Computed values

SrBiNiTaO6 [R3, #146] | HSE06 | calculated bandgap energy: 3.9 eV
Zn2Be3Ge2Si3N10 [Pmc21] | HSE06 | calculated bandgap energy: 4.5 eV
B3As2P [Cc, #9] | HSE06 | calculated bandgap energy: 1.8 eV
Cr22VReO72 [Cm, #8] | r2SCAN+rVV10 | calculated bandgap energy: 0.6 eV
Ta2O5 [C2] | G0W0 with spin-orbit coupling | calculated bandgap energy: 3.9 eV; vs measured: Ta2O5 (phase not stated): band gap = 4.0 eV (approximate)
BN [F-43m, #216] | HSE06 | calculated bandgap energy: 5.8 eV; vs measured: band gap = 6.4 eV (cubic)
Mg29Ga2Te32 [P-42m, #111] | HSE06 | calculated bandgap energy: 1.8 eV
AgBe2AlO4 [R-3m, #166] | DD-r2SCANH with spin-orbit coupling | calculated bandgap energy: 4.3 eV
Cd2AuAlS4 [I-42m, #121] | r2SCAN | calculated bandgap energy: 1.2 eV
Rb3BAs2 [Immm] | r2SCAN+rVV10 | calculated bandgap energy: 1.7 eV
Hg6GeS8 [P-42m] | HSE06 | calculated bandgap energy: 1.1 eV
Ba3Ge4S [I4/mcm, #140] | HSE06 | calculated bandgap energy: 0.9 eV
Hf16Ta4TlC16Sb8 [C2/m, #12] | r2SCAN+rVV10 | calculated bandgap energy: 0.0 eV
Cs4Na3CaSbTe3 [P21/m, #11] | HSE06 | calculated bandgap energy: 2.4 eV
Ca5Sn2As6 [Pbam, #55] | HSE06 | calculated bandgap energy: 0.8 eV
NaMnFeO4 [Pmmn, #59] | r2SCAN | calculated bandgap energy: 0.9 eV
BiNb3O10 [P-1, #2] | HSE06 | calculated bandgap energy: 2.0 eV
PbS [Cmcm, #63] | HSE06 | calculated bandgap energy: 1.6 eV; vs measured: PbS (rock salt): band gap = 0.4 eV (end member of PbS-SrS alloy series)
Sr2ZnO2Cl2 [I4/mmm, #139] | HSE06 | calculated bandgap energy: 3.4 eV; vs measured: band gap = 3.66 eV (powder, 295 K, diffuse reflectance)
MgGeP2 [I-42d] | HSE06 | calculated bandgap energy: 2.1 eV; vs measured: MgGeP2 (sphalerite, F-43m): band gap = 2.0 eV
Ba6ZrTi4TaN12 [P21/m, #11] | r2SCAN | calculated bandgap energy: 0.0 eV
LiLa4Te5 [I4, #79] | r2SCAN+rVV10 | calculated bandgap energy: 0.0 eV
Zn3Sn2Ge5P6 [I-43m] | r2SCAN | calculated bandgap energy: 1.0 eV
Zr5Sb4 [P63/mcm, #193] | r2SCAN | calculated bandgap energy: 0.0 eV
CaPbS2 [R-3m, #166] | HSE06 | calculated bandgap energy: 2.4 eV
K2SbOF5 [C2/m] | HSE06 | calculated bandgap energy: 5.1 eV
K2MoO3S [C2/m] | GW (G0W0@r2SCAN) | calculated bandgap energy: 5.5 eV
Ge | HSE06 | calculated bandgap energy: 0.8 eV
HfGe2O6 [P42/mnm, #136] | HSE06 | calculated bandgap energy: 4.4 eV
Rb3Er2SbS6 [C2/m] | HSE06 (remark: 4f levels left out) | calculated bandgap energy: 3.1 eV
Sc2Te3 [C2/c, #15] | GW (G0W0@r2SCAN) | calculated bandgap energy: 1.0 eV
BaBe2WN4 [P31c, #159] | TASK | calculated bandgap energy: 3.2 eV